Calculated properties

LaN$_3$O$_6$ (R3m), C replacing N, C doping level: 16.7% by HSE06@PBE → computed largest spacing between adjacent energy levels near the Fermi level 2.774 eV, computed HOMO-LUMO energy gap ΔE$_{HL}$ 2.774 eV, cell spin magnetic moment 1 μ_B, maximum atom-resolved spin moment 0.208 μ_B
sodium thioarsenate (P-42$_1$c) by PBE → computed minimum direct band gap 1.493 eV
Hg$_3$ZnS$_2$Te$_2$ (P3m1) by SevenNet-0 (machine-learned potential) → cell volume per atom 30.1 A^3/atom
manganese(II) sulfide (Fm-3m) by PET-OMat-S (machine-learned potential) → cell volume per atom 15.4 A^3/atom; vs experimental value: MnS (F-43m): volume = 21.95 Å³/atom (diffraction)
CdHgZn3S5 (R3m) by Stillinger-Weber (force field) → cell volume per atom 21.7 A^3/atom
yttrium orthoaluminate (R-3c) by RPBE (remark: doubtful: it includes the strain energy of another functional's geometry) → ΔH$_f$ -3.17 eV atom⁻¹; vs experimental value: YAlO3 (perovskite, Pnma): formation enthalpy = -1813.4 kJ/mol (298 K)
Hf$_2$LaKO$_6$ (I-42m), neutral La-on-Hf antisite defect, 40-site supercell by LDA (remark: doubtful: the moment doesn't fit the electron count, so bands are partly filled on this k-mesh) → cell spin magnetic moment 0.847 μ_B, maximum atom-resolved spin moment 0.071 μ_B
ordered Si$_{0.5}$Ge$_{0.5}$ (Pmma), neutral Ge-on-Si antisite defect, +3% equibiaxial strain in (010) ∥ cubic {110}, supercell size: 32 atoms, μ at the Si-rich limit by LDA (remark: doubtful: it includes the strain energy of another functional's geometry) → formation energy E$_f$ -0.22 eV
(010)-oriented CdPdO$_3$ surface (Cc), film 7.1 angstroms in thickness by PBE → WF 6.16 eV
InSb (P3m1), Ga substituting for In, 1 in 18 by PBE → a-axis lattice constant 4.667 Å, cell parameter along the c axis 7.688 Å, mean distance between the dopant and its 4 nearest neighbours 2.735 Å, atomic volume change ΔΩ/Ω$_0$ -0.922 %
1T-SnSSe, nanosheet, 1-layer slab by HSE06@PBE (remark: doubtful) → CBM depth below vacuum 4.85 eV
Ag$_3$Zn (Cmmm), neutral Ag vacancy defect (next to 10 Ag and 2 Zn), 32-atom supercell, Zn-rich conditions by PBE → formation energy E$_f$ 0.62 eV